Simulation summary

HSE run on triclinic Cs₄In₂S₅ (space group P-1), thallium atom occupying a cesium lattice site (4-fold site), on 1 of 16 sublattice sites finished: lattice constant a = 8.058 Å, cell length b = 9.822 Å, lattice parameter c = 11.17 Å, volume change per atom = -0.174 %
r²SCAN run on tetragonal ZrNbRu₂ (space group P4/mmm) finished: lattice constant a = 3.190 Å, lattice parameter c = 6.480 Å
r²SCAN run on monoclinic Nb₅Te (space group C2/m) finished: lattice constant a = 4.592 Å, cell length b = 13.76 Å, lattice parameter c = 3.512 Å
r2SCAN+rVV10 run on SnSb2Te4 (space group R-3m), Pt substituting for Sb, 12.5% Pt finished: lattice constant a = 4.298 Å, lattice parameter c = 41.51 Å, avg. dopant–NN distance (6 neighbors) = 2.793 Å, volume change per atom = -2.997 %
r²SCAN run on KAuH3 (space group I4/mmm), Rb substituting for K, 1 in 8 finished: lattice constant a = 5.853 Å, lattice parameter c = 8.514 Å, avg. dopant–NN distance (12 neighbors) = 3.047 Å, volume change per atom = 1.820 %
HSE run on triclinic copper tungstate, calcium atom occupying a tungsten lattice site, on 1 of 4 sublattice sites (remark: not the ground state) finished: lattice constant a = 4.825 Å, cell length b = 5.105 Å, lattice parameter c = 6.209 Å, avg. dopant–NN distance (6 neighbors) = 2.298 Å, volume change per atom = 6.580 %
r²SCAN run on LaCuIn3 (space group I4mm) finished: lattice constant a = 4.552 Å, lattice parameter c = 11.56 Å, density = 7.583 g/cm3, mean NN distance = 2.738 Å, minimum interatomic distance = 2.517 Å
r²SCAN run on tetragonal AgZn₂GaSe₄ (space group I-42m) finished: lattice constant a = 5.826 Å, lattice parameter c = 11.20 Å; vs experimental value: a = 5.724, c = 11.337 Å (polycrystal, powder X-ray diffraction)
r2SCAN+D3(BJ) run on V2Sn2SSe7 (space group Cm), P substituting for Se (site 5 of 7), 7.14% P finished: lattice constant a = 24.68 Å, cell length b = 3.592 Å, lattice parameter c = 6.521 Å, avg. dopant–NN distance (3 neighbors) = 2.498 Å, volume change per atom = 0.059 %
r²SCAN run on rhombohedral Ga₅N₂As₂Sb (space group R3m), germanium atom occupying an arsenic lattice site (site 1 of 2), on 1 of 8 sublattice sites finished: lattice constant a = 3.720 Å, lattice parameter c = 47.40 Å, avg. dopant–NN distance (4 neighbors) = 2.373 Å, volume change per atom = -0.318 %
HSE run on monoclinic NaPS₃ (space group P2₁/m), oxygen atom occupying a sulfur lattice site (site 3 of 5), on 1 of 24 sublattice sites finished: lattice constant a = 6.893 Å, cell length b = 7.971 Å, lattice parameter c = 9.011 Å, d_avg (doped site to nearest atom) = 1.499 Å, volume change per atom = -2.107 %
r²SCAN run on In5GaP2Sb4 (space group P1), Cd substituting for In (site 3 of 5), 1 in 10 finished: lattice constant a = 4.382 Å, cell length b = 7.669 Å, lattice parameter c = 11.79 Å, avg. dopant–NN distance (4 neighbors) = 2.713 Å, volume change per atom = -0.621 %
r²SCAN run on Cs4CdNi3F12 (space group R-3m), Pt substituting for Ni (site 1 of 2), 1 in 6 finished: lattice constant a = 6.192 Å, lattice parameter c = 30.71 Å, avg. dopant–NN distance (6 neighbors) = 2.217 Å, volume change per atom = 2.208 %
r²SCAN run on monoclinic LuPb₂SbO₆ (space group C2/m) finished: lattice constant a = 10.00 Å, cell length b = 5.817 Å, lattice parameter c = 5.886 Å
r²SCAN run on Ga3AlP4 (space group C2221), Zn substituting for Ga (site 1 of 2), 1 in 12 finished: lattice constant a = 10.91 Å, cell length b = 10.91 Å, lattice parameter c = 5.454 Å, avg. dopant–NN distance (4 neighbors) = 2.355 Å, volume change per atom = -0.216 %
r2SCAN+D3(BJ) run on PtSSe (space group C2/m), Te substituting for Se (site 1 of 2), 1 in 8 finished: lattice constant a = 22.05 Å, cell length b = 3.649 Å, lattice parameter c = 6.319 Å, avg. dopant–NN distance (3 neighbors) = 2.622 Å, volume change per atom = 1.727 %
HSE run on monoclinic CsAuI₄O₁₂ (space group C2), nitrogen atom occupying an oxygen lattice site (site 3 of 6), doped with 2.78% nitrogen finished: lattice constant a = 14.08 Å, cell length b = 5.975 Å, lattice parameter c = 8.432 Å, avg. dopant–NN distance (2 neighbors) = 1.987 Å, volume change per atom = 0.663 %
HSE run on monoclinic ordered Hg₀.₅Zn₀.₅S₀.₇₅Se₀.₂₅ (space group Pm) finished: lattice constant a = 7.025 Å, cell length b = 4.055 Å, lattice parameter c = 7.044 Å
GGA-PBEsol run on hexagonal Ti₃Ni₁₃ (space group P-6m2), vanadium atom occupying a titanium lattice site (site 1 of 2), doped with 16.7% vanadium finished: lattice constant a = 4.993 Å, lattice parameter c = 8.139 Å, avg. dopant–NN distance (12 neighbors) = 2.486 Å, volume change per atom = -0.676 %
r²SCAN run on tetragonal ordered LiIn₀.₅Ga₀.₅Se₂ (space group I-4), lead atom occupying a gallium lattice site, on 1 of 5 sublattice sites finished: lattice constant a = 5.952 Å, lattice parameter c = 11.48 Å, avg. dopant–NN distance (4 neighbors) = 2.788 Å, volume change per atom = 2.370 %
r²SCAN run on orthorhombic SrScAgSeTe₂ (space group Cmcm) finished: lattice constant a = 4.299 Å, cell length b = 14.35 Å, lattice parameter c = 10.69 Å
r²SCAN run on orthorhombic Pt₆Cu₅As (space group Immm) finished: lattice constant a = 3.986 Å, cell length b = 7.004 Å, lattice parameter c = 11.82 Å, density = 15.72 g/cm3, mean NN distance = 2.580 Å, minimum interatomic distance = 2.540 Å
r²SCAN run on tetragonal La₂Ni₂In (space group P4/mbm) finished: lattice constant a = 7.627 Å, lattice parameter c = 3.868 Å, density = 7.529 g/cm3, mean NN distance = 2.799 Å, minimum interatomic distance = 2.535 Å; vs experimental value: a = 7.645, c = 3.891 Å (tetragonal Mo2FeB2 type, single crystal, powder XRD)
r²SCAN run on tetragonal ScMnPt₂ (space group I4/mmm) finished: lattice constant a = 4.182 Å, lattice parameter c = 7.372 Å, density = 12.62 g/cm3, mean NN distance = 2.787 Å, minimum interatomic distance = 2.787 Å
r²SCAN run on rhombohedral ordered Sc₀.₈₇₅Al₀.₁₂₅N (space group R-3m), oxygen atom occupying a nitrogen lattice site (site 2 of 4), doped with 4.17% oxygen finished: lattice constant a = 3.144 Å, lattice parameter c = 61.58 Å, avg. dopant–NN distance (6 neighbors) = 2.262 Å, volume change per atom = -0.066 %
r²SCAN run on rhombohedral YAu₄Zn₃ (space group R-3m), zirconium atom occupying an yttrium lattice site, on 1 of 4 sublattice sites finished: lattice constant a = 4.409 Å, lattice parameter c = 25.25 Å, avg. dopant–NN distance (14 neighbors) = 3.178 Å, volume change per atom = -1.521 %
r²SCAN run on rhombohedral AlB₃P₄ (space group R3m), antimony atom occupying a phosphorus lattice site (site 3 of 4), on 1 of 16 sublattice sites finished: lattice constant a = 3.296 Å, lattice parameter c = 35.03 Å, d_avg (doped site to nearest atom) = 2.281 Å, volume change per atom = 0.294 %
r²SCAN run on tetragonal ordered HgSe₀.₅Te₀.₅ (space group I-42d), sulfur atom occupying a tellurium lattice site, on 1 of 8 sublattice sites finished: lattice constant a = 6.354 Å, lattice parameter c = 12.65 Å, avg. dopant–NN distance (4 neighbors) = 2.618 Å, volume change per atom = -1.906 %
HSE06+D3 run on monoclinic SbSe₂ (space group C2/m) finished: lattice constant a = 16.21 Å, cell length b = 4.047 Å, lattice parameter c = 12.32 Å, density = 5.638 g/cm3, mean NN distance = 2.504 Å, angle β between the conventional lattice vectors a and c = 125.4 deg
r²SCAN run on CuInHfSe4 (space group Imma), Zn substituting for Cu, 1 in 4 finished: lattice constant a = 7.635 Å, cell length b = 7.812 Å, lattice parameter c = 11.23 Å, avg. dopant–NN distance (4 neighbors) = 2.474 Å, volume change per atom = 0.626 %
GGA-PBEsol run on D019 MoCo₃ (space group P6₃/mmc), iron atom occupying a molybdenum lattice site, on 1 of 6 sublattice sites finished: lattice constant a = 5.020 Å, lattice parameter c = 4.026 Å, avg. dopant–NN distance (12 neighbors) = 2.491 Å, volume change per atom = -0.861 %
HSE run on orthorhombic Li₃ClI₂ (space group Imm2) finished: lattice constant a = 4.328 Å, cell length b = 13.05 Å, lattice parameter c = 6.014 Å